First-principles data

With GGA-PBEsol, we obtain for CeCuAl in P-62m a lattice parameter along the a axis of 6.834 Å, a unit-cell parameter c of 4.218 Å, a ρ of 6.735 g/cm3, a mean nearest-neighbor separation of 2.742 Å and a min. internuclear distance of 2.651 Å. Experiment gives it a = 7.176, c = 4.198 Å.
Calculations on B11 TiAu in P4/nmm with r²SCAN yield a lattice parameter along the a axis of 3.325 Å and a unit-cell parameter c of 6.088 Å. In experiments on TiAu (P4/nmm), a = 3.33 Å (TiCu type (B11), room-temperature phase).
Calculations on MgY₂Pd₃ in P4/mmm with r²SCAN yield a lattice parameter along the a axis of 3.429 Å, a unit-cell parameter c of 10.02 Å, a ρ of 7.347 g/cm3, a mean nearest-neighbor separation of 2.917 Å and a mean Y–neighbor distance (14 nearest neighbors) of 3.181 Å.
With GGA-PBEsol, we obtain for Fe₅C₂ in C2/c a lattice parameter along the a axis of 11.43 Å, a b-axis lattice constant of 4.435 Å, a unit-cell parameter c of 4.909 Å, a ρ of 8.163 g/cm3, a mean nearest-neighbor separation of 1.936 Å and an angle β between the conventional lattice vectors a and c of 97.47 degrees. Experiment gives it a = 11.588, b = 4.579, c = 5.059 Å (powder diffraction, on the paper's own axes).
Calculations on WMo₂Cr in P4mm with r²SCAN yield a lattice parameter along the a axis of 3.086 Å and a unit-cell parameter c of 6.171 Å.
With r²SCAN, we obtain for cadmium-site thallium (site 1 of 4) in Cd₄Zn₃Te₇ in R3m (1 in 12) a lattice parameter along the a axis of 4.500 Å, a unit-cell parameter c of 78.28 Å, a mean distance between the dopant and its 4 nearest neighbours of 2.994 Å and a volume change per atom of 1.119 %.
With r²SCAN, we obtain for copper-site indium in CZTSe (Cu₂ZnSnSe₄) in I4̄2m (1 in 10) a lattice parameter along the a axis of 5.770 Å, a unit-cell parameter c of 11.46 Å, a mean distance between the dopant and its 4 nearest neighbours of 2.614 Å and a volume change per atom of 3.131 %.
With HSE, we obtain for phosphorus-site antimony in cristobalite-type PNO in I2₁2₁2₁ (1 in 12) a lattice parameter along the a axis of 4.538 Å, a b-axis lattice constant of 4.899 Å, a unit-cell parameter c of 7.106 Å, a mean distance between the dopant and its 4 nearest neighbours of 1.895 Å and a volume change per atom of 3.969 %.
Calculations on Cl substituting for C in Zr3CN2 in P-6m2 (1 in 6) with r²SCAN yield a lattice parameter along the a axis of 3.236 Å, a unit-cell parameter c of 16.75 Å, a mean distance between the dopant and its 6 nearest neighbours of 2.521 Å and a volume change per atom of 1.871 %.
With r²SCAN, we obtain for zirconium-site cadmium in zirconium disilicide (ZrSi₂) in C2/c (1 in 10) a lattice parameter along the a axis of 3.695 Å, a b-axis lattice constant of 15.11 Å, a unit-cell parameter c of 3.659 Å, a mean distance between the dopant and its 10 nearest neighbours of 2.891 Å and a volume change per atom of 1.620 %.
Calculations on silver-site zinc in Ag₄Al in C2/m (1 in 24) with GGA-PBEsol yield a lattice parameter along the a axis of 8.953 Å, a b-axis lattice constant of 4.024 Å, a unit-cell parameter c of 6.377 Å, a mean distance between the dopant and its 12 nearest neighbours of 2.821 Å and a volume change per atom of -0.548 %.
Calculations on sulfur-site phosphorus (site 1 of 2) in ordered AgAlS₁.₅Se₀.₅ in C2 (1 in 12) with r²SCAN yield a lattice parameter along the a axis of 12.04 Å, a b-axis lattice constant of 5.768 Å, a unit-cell parameter c of 5.814 Å, a mean distance between the dopant and its 4 nearest neighbours of 2.378 Å and a volume change per atom of 0.266 %.